Within MACE-MPA-0 (machine-learned potential), Ta2IrGe2 in P4/mbm is found to have a shear modulus (Hill average) of 88.03 GPa, a Young's modulus (Hill average) of 228.4 GPa, an elastic constant C11 of 299.0 GPa, an elastic constant C12 of 152.6 GPa, an elastic constant C13 of 140.3 GPa and an elastic constant C33 of 240.3 GPa. KHSe in P21/m was studied in PET-MAD-S 1.6 (machine-learned potential) (remark: doubtful: it relaxed to a cell whose proportions differ from the given one's by over 8%), where its lowest optical phonon at the zone centre (negative if imaginary) equals 47.27 cm⁻¹. Within WC, C15 ZrFe2 is found to have a magnetic moment of 1.04 μB/atom. Measurements on it find a saturation moment per atom of 1.153 μB (single crystal, 4.2 K, saturation magnetization). TaNb5Ir2 in P-4m2 was studied in SevenNet-l3i5 (machine-learned potential), where its elastic constant C44 equals 38.38 GPa, its Poisson's ratio (Hill average) equals 0.411, its longitudinal speed of sound in a polycrystal equals 4.848 km/s, its transverse speed of sound in a polycrystal equals 1.885 km/s and its elastic Debye temperature equals 245.5 K. Ag2HgGeSe4 in No. 31 (-1% (001) biaxial strain) was studied in DFT (PBEsol), where its calculated band gap equals 0.00 eV. Within rVV10, C4H11NO2 in No. 14 (under 4.5 GPa pressure) (remark: doubtful: two programs disagree under rVV10) is found to have a hole mass (harmonic mean over directions) of 1.698 m_e. Hf6PbAs2 in No. 143 was studied in revTPSS, where its calculated band gap equals 0.00 eV. Ga2AlB2N5 in No. 160 was studied in DFT (PBEsol), where its electron effective mass equals 0.42 m_e. Within GAM, Ta2MoPt in No. 123 is found to have a formation energy of -0.29 eV/atom. Within HSEsol, CuAl2-type Ta2Ni is found to have a calculated band gap of 0.00 eV. Experimentally, Ta2Ni (I4/mcm) has a band gap of 0 eV (C16, a metal, no gap). PbGeSi4N8 in No. 6 was studied in HSE06@PBE, where its calculated smallest direct gap equals 3.029 eV. Within PET-OMat-S (machine-learned potential), Au3Cu3Ga2 in No. 47 is found to have a shear modulus (Hill average) of 19.95 GPa, a Young's modulus (Hill average) of 56.67 GPa, a Poisson's ratio (Hill average) of 0.421, a longitudinal speed of sound in a polycrystal of 3.401 km/s, a transverse speed of sound in a polycrystal of 1.259 km/s and an elastic Debye temperature of 171.8 K. PbN3Br in No. 11 (in the unit cell of PbN3Cl) was studied in GW (G0W0@r2SCAN), where its calculated smallest direct gap equals 4.418 eV and its median energy of the optical transitions equals 6.927 eV. Within PET-MAD-S 1.6+D3(BJ) (machine-learned potential), FrK2AgAu2Sb2 in No. 12 (remark: without LO-TO splitting) is found to have a highest zone-center phonon of 194 cm-1. Within r2SCAN+rVV10, CdMnSi in No. 129 is found to have a formation energy of -0.02 eV/atom. Within BEEF-vdW, Zr4PtCu in No. 97 (-1% (100) biaxial strain) is found to have a volume of 19.8 Å³/atom. AgH4WNTe4 in I-4 was studied in DD-RSH-CAM, where its onset of strong absorption (10 per μm) equals 1.420 eV, its reflectance at 589 nm equals 32.37 %, its refractive index at 589 nm equals 2.931, its extinction coefficient at 589 nm equals 1.372, its refractive index at 193 nm equals 2.076 and its extinction coefficient at 193 nm equals 1.467. Within r2SCAN+D3(BJ), HfTaNb2S8 in No. 12 (+3% (100) biaxial strain) is found to have a longest distance from S to its first shell of neighbours of 2.584 Å and a strain normal to the (100) plane of -1.459 %. Within hybrid DFT (HSE06), HfTi2Cr2N5 in No. 160 (R3m atomic arrangement with 20% mixed pairs) is found to have a magnetic moment of 0.53 μB/atom. Ir5Ni4 in No. 139 (in the unit cell of Co5Ni4) was studied in DFT (r2SCAN), where its mean distance to the nearest neighbour equals 2.403 Å and its mean distance from the Ir site to its 12 nearest neighbours equals 2.479 Å. LiLa2AuO2Te2 in No. 115 (in the unit cell of LiLa2AuO2Se2) was studied in DFT (PBEsol), where its electron effective mass equals 0.37 m_e. Within MACE-MPA-0 (machine-learned potential), RePd4Ag in Pmmm is found to have a bulk modulus of 169 GPa. Within DFT (r2SCAN), In6GaN7 in R3 (+1.2% uniaxial strain along [1-100]) is found to have an energy relative to the unstrained cell of 1.049 meV/atom and a uniaxial stress, positive in tension of 1.956 GPa. Within DFT (PBEsol), α-tungstic oxide in No. 130 (remark: doubtful: the cell's symmetry or starting geometry may have kept it from a lower structure) is found to have an onset of strong absorption (10 per μm) of 1.893 eV, a reflectance at 589 nm of 28.44 %, a refractive index at 589 nm of 3.062, an extinction coefficient at 589 nm of 0.785, a refractive index at 193 nm of 1.186 and an extinction coefficient at 193 nm of 0.451. Experimentally, WO3 (P21/c) has a refractive index of 2.5 (single crystal, 298 K, mean of principal indices, modified Chaulnes method).